Calculated properties

Mg3BN3 (P63/mmc); r²SCAN; atomic volume: 12 A^3/atom; vs measured: volume 12.46 Å³/atom (diffraction)
InTeS (P21/c, monoclinic); G0W0@r2SCAN; calculated difference between the direct and fundamental G0W0 band gaps without excitonic effects: 0.51 eV
BaGe2 (010) (Pnma, orthorhombic); r²SCAN; surface formation energy: 0.5 J m-2
Pb4AuRb3 (100) (Pmmn, orthorhombic); r²SCAN; surface formation energy: 0.2 J m-2
Mg2Si2As3P (C2); HSE; calculated minimum direct band gap: 1.83 eV
AlFeSr2O6 (P4/mmm, tetragonal); r2SCAN+U; ΔEf: -2.6 eV per atom
MgBe2Se3 (Cc); r²SCAN; ΔEf: -1.1 eV per atom
MgNa2SiO4 (Pc, monoclinic); r²SCAN; magnetization M: 0.0 Bohr magnetons per atom
pyrochlore In2Ge2O7 (211); r²SCAN; surface formation energy: 1.7 J m-2
Sr4Ba3O7 (Immm, orthorhombic); r²SCAN; magnetization M: 0.0 Bohr magnetons per atom
ordered Ga0.5Al0.5As0.5P0.5 (Cc, monoclinic); r²SCAN; ΔEf: -0.6 eV per atom
Lu2Mo4O15 (P21/c); r²SCAN; density ρ: 5.00 g/cc; decomposition energy ΔEd (compound minus competing phases): -2 meV/atom; cohesive energy: 6.10 eV per atom
AuCu3-type In3Y (Pm-3m, cubic), non-spin-polarized; r²SCAN; ΔEf: -0.5 eV per atom
YB6 (Pm-3m); r²SCAN; ΔEf: -0.5 eV per atom
stannite GaZn2CuSe4 (I-42m, tetragonal); HSE; ΔEf: -0.8 eV per atom
V4O7F5 (P1); DFT (HSE06); HSE06 starting-point band gap for G0W0: 2.44 eV
Sr3Nb5O15 (P4/mbm); PBEsol+DMFT at 600 K, paramagnetic; DMFT mass enhancement: 1.10; electronic specific heat coefficient γ per formula unit from dynamical mean-field theory: 9.1 mJ/(mol K²); instantaneous local moment from dynamical mean-field theory: 1.373 μB; long-lived local magnetic moment (DMFT): 0.08 μB; DMFT gap in the paramagnetic phase: 0.0 eV
AcNaS2 (I41/amd, tetragonal); HSE; calculated minimum direct band gap: 3.67 eV
Zn2YNaF8 (112) (I422, tetragonal); r²SCAN; VBM depth below vacuum: 8.2 eV
GeV4S8 (F-43m); HSEsol; calculated minimum direct band gap: 1.03 eV; density ρ: 3.88 g/cc; decomposition energy ΔEd (compound minus competing phases): 23 meV/atom; vs measured: band gap 0.35 eV (cubic lacunar spinel, single crystal, 300 K, infrared reflectivity), density 3.932 g/cm³ (cubic, calculated from X-ray cell)
Au3AsSe4 (Pmn21, orthorhombic); r²SCAN; first-step O2 uptake by mass: 0.8 %
CoHf5 (011) (Cmcm, orthorhombic), non-spin-polarized; r²SCAN; surface formation energy: 2.1 J m-2
TcSi (P213, cubic); r²SCAN; ΔEf: -0.5 eV per atom
Ca2BiO6As (130) (Cmc21, orthorhombic); r²SCAN; surface formation energy: 0.6 J m-2